{"compound": "BaPbZr2O6 (barium lead zirconium oxide)", "space_group": "P4/mmm, #123", "method": "PBE", "ρ [g/cm^3]": 6.932, "nearest-neighbor distance averaged over all atoms [Å]": 2.275, "unit cell dimension a [Å]": 4.211, "c lattice constant [Å]": 8.416, "average nearest-neighbor distance at the 6-coordinate Zr site [Å]": 2.105}
{"compound": "Cd2HgSe3 (cadmium mercury selenide)", "space_group": "P3m1, #156", "method": "PET-OMAD-S (machine-learned potential)", "formation energy from the elements [eV atom⁻¹]": -0.44}
{"compound": "CuAu-ordered GaAlN2", "space_group": "P-4m2", "system": "+1.5% uniaxial strain along [001]", "method": "LDA", "calculated band-gap energy [eV]": 2.96}
{"compound": "clinopyroxene MgGeO3", "space_group": "C2/c, #15", "method": "PBE", "unit cell dimension a [Å]": 9.718, "lattice parameter b [Å]": 9.053, "c lattice constant [Å]": 5.227, "ρ [g/cm^3]": 4.266, "nearest-neighbor distance averaged over all atoms [Å]": 1.820, "β angle of the conventional unit cell [deg]": 101.1, "lab value": "a = 9.59, b = 8.923, c = 5.155 Å (high clinopyroxene, 40 K, X-ray powder diffraction, on the paper's own axes); MgGeO3 (ilmenite, R-3): density = 4.97 g/cm³"}
{"compound": "Na2CdSnSe4", "space_group": "C2/m", "method": "PBEsol", "remark": "doubtful: the gap is so narrow that the bands may be crossed or inverted", "calculated smallest valence-to-conduction band gap at the same k-point [eV]": 0.257}
{"compound": "wurtzite InP", "method": "PBE", "volume [Å³/atom]": 26.4, "lab value": "InP (F-43m): volume = 25.41 Å³/atom (diffraction)"}
{"compound": "ZnIn2P2I2", "space_group": "R3m, #160", "method": "rVV10", "formation energy from the elements [eV atom⁻¹]": -0.27}
{"compound": "AlTaO4 (aluminum tantalum oxide)", "space_group": "Cmc21, #36", "method": "PBE", "remark": "doubtful", "hole effective mass (harmonic mean over directions) [m_e]": 1.335}